First-principles data

Calculations on Sc2Hf2Co4Ge7 [I4/mmm, No. 139] with PBE yield an atomic volume of 15 Å^3/atom.
Calculations on AgPd [P3m1, No. 156] ((11-20) in-plane biaxial strain of -2.4%) with AM05 yield an atomic volume of 15 Å^3/atom.
Calculations on Sn2AlTaO6 [P4/mmm, No. 123] with PET-OMat-S (machine-learned potential) yield an atomic volume of 12 Å^3/atom.
Calculations on B2 NiAl [Pm-3m] with revPBE yield an atomic volume of 12 Å^3/atom. When it is measured, the volume is 11.96 Å³/atom (diffraction).
With PET-MAD-S 1.6 (machine-learned potential), we obtain for NaAg3I4 [P-43m, No. 215] ((001) in-plane biaxial strain of +0.75%) an atomic volume of 37 Å^3/atom.
Calculations on Na2LiSbO4 [P-6m2, No. 187] ((0001) in-plane biaxial strain of +1%) with MACE-MPA-0 (machine-learned potential) yield an atomic volume of 14 Å^3/atom.
With r²SCAN+D3(BJ), we obtain for Al2NP [P3m1, No. 156] an atomic volume of 14 Å^3/atom.
Calculations on SnSi5C6 [P3m1] (-1.5% uniaxial strain along [0001]) with SevenNet-l3i5 (machine-learned potential) yield an atomic volume of 11 Å^3/atom.
Calculations on SnSi3 [Pmn21, No. 31] with PBEsol yield an atomic volume of 23 Å^3/atom.
Calculations on Li2VNbO6 [R-3, No. 148] with PBEsol yield an atomic volume of 10 Å^3/atom.
With r²SCAN, we obtain for 2H-copper gallium oxide [P63/mmc, No. 194] an atomic volume of 11 Å^3/atom. Measurements on CuGaO2 (R-3m) find a volume of 11.32 Å³/atom (diffraction).
With PBE+D3(BJ), we obtain for InBi (indium bismuthide) [P4/nmm, No. 129] (uniaxial strain ε = +2.4% along [001]) an atomic volume of 30 Å^3/atom. Measurements on unstrained InBi (P4/nmm) find a volume of 29.88 Å³/atom (diffraction).
Calculations on Ti2CO6 [C222, No. 21] with PBE+U yield an atomic volume of 16 Å^3/atom.
Calculations on CdZn3S2Se2 [R3m, No. 160] with r²SCAN+D3(BJ) yield an atomic volume of 22 Å^3/atom.
With SevenNet-0 (machine-learned potential), we obtain for cubic zirconium dioxide (at 2 GPa) an atomic volume of 11 Å^3/atom. Measurements on ZrO2 (Fm-3m) at ambient pressure find a volume of 11.34 Å³/atom (diffraction).
Calculations on GaAlP2 [P-4m2, No. 115] with PBE yield an atomic volume of 21 Å^3/atom.